DFT results

r²SCAN+rVV10 predicts that tetragonal KNaMgSnSe4 (space group No. 112) has a Wulff-averaged surface energy of 0.39 J/m², a largest {hkl} Wulff area fraction of 46 %, an ECS flatness of 1, a crystal elongation from the Wulff construction of 2.15, an ECS sphericity of 0.87 and a formation energy of a 5-nanometer particle of -1.023 eV/atom.

DFT-HSE06 gives orthorhombic NiSnO3 (space group No. 33) a calculated band-gap energy of 2.9 eV.

DFT-HSE06 gives trigonal Al8SbP7 (space group No. 156) a V/N of 21 Å³/atom.

DFT-r2SCAN gives tetragonal FeRuIrGe (space group No. 129) a V/N of 14 Å³/atom.

DFT-r2SCAN gives tetragonal ScHfSn (space group No. 129) a density of 8.12 g/cc, an energy above the convex hull of competing phases of 6 meV/atom, a cohesive energy (E_coh) of 5.11 eV/atom and a DOS at EF of 0.52 per eV per atom.

DFT-HSE06 predicts that V6O7 (space group R-3) has a calculated band-gap energy of 1.1 eV.

r²SCAN+rVV10 predicts that monoclinic La5AuTe4 (space group No. 12) has a V/N of 33 Å³/atom.

DFT-HSE06 gives Ba3In2O6 (space group I4/mmm) a calculated band-gap energy of 2.1 eV. When it is measured, the band gap is 2.8 eV (tetragonal, powder).

DFT-r2SCAN gives the (1 1 1) surface of tetragonal TaNi2Pt (space group No. 139) (ISPIN = 1) a surface energy per unit area of 2.5 J/m².

DFT-HSE06 gives spinel MgV2O4 a calculated minimum direct band gap of 2.86 eV.

DFT-r2SCAN predicts that Li2Hf4Sb4ON (space group P2/m) has a density of 8.94 g/cc, a cohesive energy (E_coh) of 4.82 eV/atom and a DOS at EF of 0.306 per eV per atom.

DFT-r2SCAN predicts that CaFe2O4-type BaGd2O4 has a K0 of 117 GPa.

r²SCAN+rVV10 predicts that monoclinic LiGdMg2(BF4)8 (space group No. 12) has a density of 3.04 g/cc, an energy above the convex hull of competing phases of 29 meV/atom and a cohesive energy (E_coh) of 5.32 eV/atom.

r²SCAN+rVV10 predicts that hexagonal In4Nb3O6 (space group No. 187) has a magnetic moment of 0.0 μB/atom.

DFT-r2SCAN gives cubic LiAgAl6 (space group No. 225) a V/N of 16 Å³/atom.

DFT-r2SCAN gives the (0 0 1) surface of orthorhombic Co2Zn (space group No. 63) (slab: large) an adsorption energy E_ads of O at the r2SCAN level of -0.09 eV.